First-principles data

formula  symmetry  functional  resistivity from phonons at 300 K (in the basal plane) [μΩ cm]  resistivity from phonons at 300 K (along c) [μΩ cm]  electron-phonon coupling constant λ  electrons' mean free path at 300 K [nm]  lab value
Ag$_{2}$PtZn  P$\bar{6}$m2, No. 187  r²SCAN  4.771  8.937  0.257  18.58  -
ZrTa2GaC2  P63mc  r²SCAN  30.21  43.01  0.400  6.023  -
tetragonal Pt$_{2}$Si  -  GGA-PBEsol  4.743  3.371  0.261  35.80  Pt2Si (I4/mmm): resistivity 35.2 μΩ cm (film, 295 K, four-point probe)
AlCuPt$_{2}$  P4/mmm, No. 123  r²SCAN  12.35  9.003  0.171  19.56  -